Simulation summary

Ta2MoGe2Si4 in C2, no. 5, (001) face, 19.8-Å-thick slab | r²SCAN | theoretical band gap 0.0 eV
ordered Fe3Si0.5Ge0.5 in P4/mmm, no. 123 | GGA-PBEsol | theoretical band gap 0.0 eV
wolframite-type iron(II) molybdate in P2/c, no. 13, (001) face, 9.8-Å-thick slab | HSE06 (remark: doubtful: the cells may be in different spin or electronic states, so their differences needn't come from the stated change) | theoretical band gap 0.9 eV
Fe5Pt in R-3m, (11-20) surface, 7.7 Å film | HSE06 (remark: not the ground state) | theoretical band gap 0.0 eV
ScV2 in I4/mmm, (100) surface, 7.9 Å film | rev-vdW-DF2 | theoretical band gap 0.0 eV
niobium cobalt telluride (NbCoTe2) in P3m1, no. 156, two-dimensional crystal, 1L nanosheet | LDA | theoretical band gap 0.3 eV
chromium antimony trisulfide in Pnma, no. 62 | HSE12 | theoretical band gap 2.0 eV; vs experimental value: band gap = 0.9 eV (resistivity against temperature)
Mg2ZnS2Se in Cmc21 | HSE06 | theoretical band gap 3.8 eV
Ca4In3 in R-3, (11-20) surface, 14.5 Å film | GGA-PBEsol | theoretical band gap 0.0 eV
intermetallic LaCu2 in I41/amd, no. 141, (110) face, 12.7-Å-thick slab | r2SCAN+SOC | theoretical band gap 0.0 eV
intermetallic La2Sc in R32, no. 155, (10-10) face, 5.3-Å-thick slab | HSE12s+SOC | theoretical band gap 0.0 eV
tantalum silver fluoride (Ta2AgF12) in P-1, no. 2, two-dimensional crystal, N = 2 layers | SOGGA | theoretical band gap 0.0 eV
ordered Hf0.5Zr0.5Se0.5S0.5Te in C2/m, no. 12 | MS-B86bl | theoretical band gap 0.0 eV
LaRh2Si2N in I4/mmm, no. 139 | HSE12s | theoretical band gap 0.0 eV
intermetallic MgRh3In2 in Cmmm, no. 65, (010) face, 13.4-Å-thick slab | PBEsol+DMFT | theoretical band gap 0.0 eV
yttrium palladium arsenide (YPdAs), thin (100)-oriented layer, roughly 14 angstroms thick, using the ordered phase's crystallographic axes | HSE06 | theoretical band gap 0.0 eV
U2PN2 in P-3m1, (11-20) surface, 7.5 Å film | LDA | theoretical band gap 0.0 eV
scandium hafnium boride (Sc2HfB6) in P6/mmm, no. 191, (10-10) face, 18.8-Å-thick slab | HSE12 | theoretical band gap 0.0 eV
GaSbS2 in R-3m, no. 166 | HSE06 | theoretical band gap 0.0 eV
thortveitite-type cadmium pyrovanadate | GGA-PBEsol | theoretical band gap 2.4 eV
TaNbWMo in P4mm, (110) surface, 11.3 Å film | r²SCAN | theoretical band gap 0.0 eV
MoSeTe in Imm2, no. 44 | r2SCAN+rVV10+SOC | theoretical band gap 0.8 eV
intermetallic Zr2TaFe in P4mm, no. 99, (110) face, 6.6-Å-thick slab | HSE06 | theoretical band gap 0.0 eV
ZrPt5Zn4 in P4/mmm | vdW-DF3-opt2 | theoretical band gap 0.0 eV
intermetallic CaLa2Ni2 in Cmmm, no. 65 | r²SCAN | theoretical band gap 0.0 eV
zirconium titanium nitride (Zr5TiN6) in P-6, no. 174 | HSE06 | theoretical band gap 0.0 eV
ordered Si0.5Ge0.5 in P21/m, no. 11 | LDA | theoretical band gap 0.4 eV; vs experimental value: Si0.5Ge0.5 (alloy, amorphous): optical gap = 1.43 eV (film, hydrogenated a-Si,Ge:H, about 50 at.% Ge, magnetron sputtered, Tauc plot)
ordered Rb0.5K0.5CaSb in P4mm, no. 99 | AK13 | theoretical band gap 2.9 eV
lanthanum copper selenide (La6CuSe5) in C2/m, no. 12 | r²SCAN | theoretical band gap 0.0 eV
selenium in Pm-3m, no. 221, (111) face, 16.1-Å-thick slab | WC | theoretical band gap 0.0 eV; vs experimental value: bulk Se (grey (trigonal), P3121): band gap = 1.8 eV
intermetallic VWSn in I4/mmm, no. 139, (110) face, 6.7-Å-thick slab | HSE06 | theoretical band gap 0.0 eV
SrCuZnGe2 in P4/nmm, (100) surface, 8.6 Å film | HSE03 | theoretical band gap 0.0 eV